[DFT-r2SCAN] RuO2 in Fm-3m: volume = 9 Å³ per atom [experiment: RuO2 (P42/mnm): volume = 10.45 Å³/atom (diffraction)]
[GFN1-xTB (tight binding)] InGa2N3 in Cm, -2% biaxial strain in the (100) plane: volume = 14 Å³ per atom
[DFT-r2SCAN] HfTiNb2C2N2 in P3m1, +2% uniaxial strain along [11-20]: density of states within about 0.2 eV of the Fermi level = 0.196 states/eV per atom, energy relative to the unstrained cell = 6.166 meV/atom, uniaxial stress, positive in tension = 9.146 GPa
[PET-OMat-S (machine-learned potential)] rhombohedral La₃Co₂ in R3̄: lowest optical phonon at the zone centre (negative if imaginary) = 33.18 cm⁻¹
[DFT-PBEsol] monoclinic InGaO₃ in C2/m: volume = 12 Å³ per atom [experiment: InGaO3 (P63/mmc): volume = 11.42 Å³/atom (diffraction)]
[DFT-PBEsol] rhombohedral Ga₂NAs in R3m: density = 5.569 g/cm³, mean distance to the nearest neighbour = 2.094 Å, lattice constant a = 3.586 Å, lattice constant c = 18.34 Å, mean distance from the N site to its 4 nearest neighbours = 2.102 Å
[PET-OMat-S (machine-learned potential)] tetragonal MnTe in I4̄m2 (remark: doubtful): volume = 33 Å³ per atom [experiment: MnTe (P63/mmc): volume = 25.20 Å³/atom (diffraction)]
[PET-OMat-S+D3(BJ) (machine-learned potential)] trigonal La₃Sc₂InN₆ in P3m1: formation energy = -1.3 eV per atom